When NbWS3Se (P3m1) is calculated with rVV10, the DOS near E_F (about ±0.2 eV) is 0.522 states/eV per atom, the Hill shear modulus is 29.30 GPa, the E_VRH is 74.67 GPa, the C11 is 181.7 GPa, the C12 is 52.98 GPa and the C13 is 12.29 GPa.
We ran r2SCAN+D3(BJ) on Ga₃Al₂As₂Sb₃ (R3m) and found that its volume is 26 Å³/atom.
When Li2TeI6 (P-31m) is calculated with MACE-MPA-0+D3(BJ) (machine-learned potential) (remark: without LO-TO splitting), the highest-frequency Γ mode without LO–TO splitting is 226 cm^-1.
When Nb₅Ga (P2/m) is calculated with HSE06 hybrid DFT, the compression modulus is 177 GPa.
When Zn₂RuGa₃ (R3̄m) is calculated with DFT (PBEsol), the DOS near E_F (about ±0.2 eV) is 0.246 states/eV per atom, the Hill shear modulus is 50.71 GPa, the E_VRH is 131.7 GPa, the C11 is 142.3 GPa, the C12 is 58.26 GPa and the C13 is 101.2 GPa.
When K2NiF4-type distrontium titanate is calculated with r2SCAN meta-GGA (remark: without LO-TO splitting), the highest-frequency Γ mode without LO–TO splitting is 563 cm^-1. In the lab, it shows a highest zone-centre phonon of 578 cm⁻¹ (powder, Raman).
When CsMgBiBr₆ (P312) is calculated with SevenNet-0 (machine-learned potential), the volume is 42 Å³/atom.
We ran PBEsol+SOC on AlZrSiN (P6₃mc) and found that its computed electronic band gap is 0.0 eV.
When Mg₂HgSTe₂ (Imm2) is calculated with r2SCAN meta-GGA (remark: without LO-TO splitting), the highest-frequency Γ mode without LO–TO splitting is 318 cm^-1.
When Ti5WZn2 (I4/mmm) is calculated with PET-OMat-S (machine-learned potential), the volume is 16 Å³/atom.
We ran r2SCAN meta-GGA on AgPt₅ (P4/mmm) and found that its computed electronic band gap is 0.0 eV.
When ZrHfS₃Te (P3m1) is calculated with rVV10 (remark: without LO-TO splitting), the highest-frequency Γ mode without LO–TO splitting is 311 cm^-1.
We ran MS-PBEl on Y₂AgSn (Amm2) and found that its volume is 27 Å³/atom.
We ran TM on La5Al (Cmmm) (remark: doubtful: it includes the strain energy of another functional's geometry) and found that its formation enthalpy is -0.1 eV/atom.
When AuZn (P6̄m2) is calculated with mBEEF, the volume is 18 Å³/atom. Measurements on AuZn (Pm-3m) find a volume of 15.48 Å³/atom (diffraction).
We ran HSE06 hybrid DFT on MgLaCuP₂ (P3m1) (-2.4% (112̄0) biaxial strain, out-of-plane dimension fixed) and found that its computed smallest direct gap is 1.799 eV, its strain energy is 15.14 meV per atom and its half-trace of the in-plane stress tensor (compression negative) is -5.152 GPa.
We ran MS1 on Ga₄AlP₃Sb₂ (R3m) and found that its formation enthalpy is -0.3 eV/atom.
When Mg₃Rh₂CuIn₃ (P6̄2m) is calculated with HSE06 hybrid DFT (remark: without LO-TO splitting), the highest-frequency Γ mode without LO–TO splitting is 273 cm^-1.
We ran DFT (PBEsol) on ScSbS (P4/nmm) and found that its formation enthalpy is -1.3 eV/atom.
We ran HSE06 hybrid DFT on Na₂BrCl (Cmmm) (remark: doubtful: the cell and its end members may not have kept one structure) and found that its energy of mixing ΔE_mix (reference states: NaBr and NaCl, both in space group P42/mnm) is 1.358 meV per atom.
When Ti₂Pt₂Ni₂InAl (P4̄m2) ([001] axis strained uniaxially by -1%) is calculated with OFR2, the DOS near E_F (about ±0.2 eV) is 0.765 states/eV per atom.
When Mg₂GaSn (I4/mmm) is calculated with DFT (PBEsol), the volume is 21 Å³/atom.
When VRh₇ (Fm3̄m) is calculated with PET-MAD-S 1.6 (machine-learned potential), the Hill shear modulus is 154.8 GPa, the E_VRH is 387.2 GPa, the C11 is 409.6 GPa, the C12 is 183.2 GPa, the C44 is 191.0 GPa and the Hill-averaged Poisson ratio is 0.251.
We ran DFT (PBEsol) on Cd₃In₃P₃SeS₂ (Cm) and found that its reciprocal of the direction-averaged inverse hole effective mass is 0.142 m0, its Hill shear modulus is 24.49 GPa, its E_VRH is 64.94 GPa, its Γ-point frequency of the computational cell's topmost phonon branch is 344.0 cm^-1, its energy of mixing ΔE_mix (reference states: CdInPS and CdInPSe, both in space group R3m) is -0.143 meV per atom and its Hill-averaged Poisson ratio is 0.326.
We ran DFT (PBEsol) on Sr₂Cu₃Ge (R3̄m) (fixed Sr₂Pd₃Ge cell) and found that its ρλ product along [001] is 10.88 10⁻¹⁶ Ω m².
We ran HSE06 hybrid DFT on InAlPSb (P21/m) (remark: without LO-TO splitting) and found that its highest-frequency Γ mode without LO–TO splitting is 404 cm^-1.
We ran MVS on TiAl3-type Pd₃In (I4/mmm) (under uniaxial strain of +2.25% in the [110] direction, other dimensions fixed) and found that its DOS near E_F (about ±0.2 eV) is 0.354 states/eV per atom and its Fermi velocity averaged over the Fermi surface is 7.415 10⁵ m/s.
We ran r2SCAN+D4 on In2Al5Sb7 (R3m) and found that its formation enthalpy is -0.2 eV/atom.
When Nb₂Mo₃ (C2/m) is calculated with r2SCAN meta-GGA, the volume is 16 Å³/atom.
When La₃CuNi (Cmcm) is calculated with DFT (PBEsol) (remark: doubtful: the cell and its end members may not have kept one structure), the energy of mixing ΔE_mix (reference states: La₃Cu₂ and La₃Ni₂, both in space group I4/mmm) is 4.656 meV per atom.
When Ba6S5Te (C2/m) (+4.5% shear strain between [001] and [010]) is calculated with DFT (PBEsol), the strain energy is 5.127 meV per atom and the shearing stress is 1.094 GPa.
When Ca₃La₃Rh₃PdPt₂ (C2) is calculated with r2SCAN+SOC (remark: doubtful: it includes the strain energy of another functional's geometry), the energy of mixing ΔE_mix (reference states: CaLaRhPt and CaLaRhPd, both in space group Amm2) is -1.556 meV per atom.